Computed values

r²SCAN+rVV10 gives monoclinic Zn$_{3}$GeO$_{4}$ (Cm, monoclinic) a V/N of 12.1 Å³ per atom.

GFN1-xTB (tight binding) gives anatase (TiO$_{2}$) (-1% biaxial strain in the (110) plane) a frequency of the lowest Γ-point optical mode (negative values denote imaginary frequencies) of -64.47 cm⁻¹.

r²SCAN predicts that Si5Ge7P16 (P1) has a density of 3.207 g/cc, a mean nearest-neighbour distance of 2.263 Å, a lattice parameter a of 7.135 Å, a b lattice parameter of 9.658 Å, a c of 9.842 Å and a mean bond length between the P site and its 3 nearest neighbours of 2.309 Å.

r²SCAN gives AlB2-type TiB$_{2}$ (P6/mmm, hexagonal) a frequency of the lowest Γ-point optical mode (negative values denote imaginary frequencies) of 518.6 cm⁻¹.

GGA-PBE predicts that tetragonal VNbC$_{2}$ (P4/mmm, tetragonal) has a mean density of states in a window of roughly ±0.2 eV centred on E$_{F}$ of 0.529 states/eV per atom, an average v$_{F}$ of 4.982 10⁵ m/s, a G$_{VRH}$ of 203.0 GPa, a Hill Young's modulus E$_{H}$ of 495.7 GPa, a c$_{11}$ of 561.2 GPa and a c$_{12}$ of 209.7 GPa.

LAK gives orthorhombic Co$_{2}$PtNi (Pmmm, orthorhombic) (on the lattice of Co2PtPd) a net magnetic moment μ of 1.30 μB/atom.

PET-OMAD-S (machine-learned potential) gives BaSrTi2O6 (Pm) (+1.6% biaxial strain in the (100) plane, other dimensions held) an E$_{strain}$ of 5.822 meV per atom and an average in-plane stress (tensile positive) of 4.501 GPa.

rev-vdW-DF2 predicts that trigonal SnMoTe$_{4}$ (P3m1, trigonal) has a mean density of states in a window of roughly ±0.2 eV centred on E$_{F}$ of 0.628 states/eV per atom.

PET-OMat-S (machine-learned potential) gives MnFe7 (P2/m) (remark: without LO-TO splitting) a top zone-centre optical mode of 314 cm⁻¹.

GGA-PBEsol gives WO3 (Pm-3m) (+1% uniaxial strain along [001]) an E$_{strain}$ of 2.492 meV per atom and a σ (uniaxial, tension positive) of 6.099 GPa.

LDA gives monoclinic InGa$_{3}$N$_{4}$ (Pm, monoclinic) (-1% uniaxial strain along [010]) a calculated E$_{g}$ of 0.77 eV. Experimentally, InGa3N4 (alloy, P63mc) has a band gap of 2.55 eV (film, 105 nm, 295 K, optical transmission).

PBE+U predicts that NaLuNi6O8 (P1) has a net magnetic moment μ of 0.41 μB/atom.

GGA-PBE predicts that monoclinic Mg$_{2}$GeSiN$_{4}$ (Pc, monoclinic) (remark: doubtful: it includes the strain energy of another functional's geometry) has a ΔH$_{f}$ of -0.88 eV atom⁻¹.

GGA-PBE gives orthorhombic Y$_{11}$Fe$_{4}$In$_{9}$ (Cmmm, orthorhombic) a net magnetic moment μ of 0.20 μB/atom.

LDA gives dhcp Al a mean density of states in a window of roughly ±0.2 eV centred on E$_{F}$ of 0.398 states/eV per atom and an average v$_{F}$ of 13.03 10⁵ m/s.

HSE06@PBE gives rhombohedral LaY$_{3}$O$_{6}$ (R3, rhombohedral) (R3 order with 50% unlike pairs) a calculated E$_{g}$ of 5.92 eV.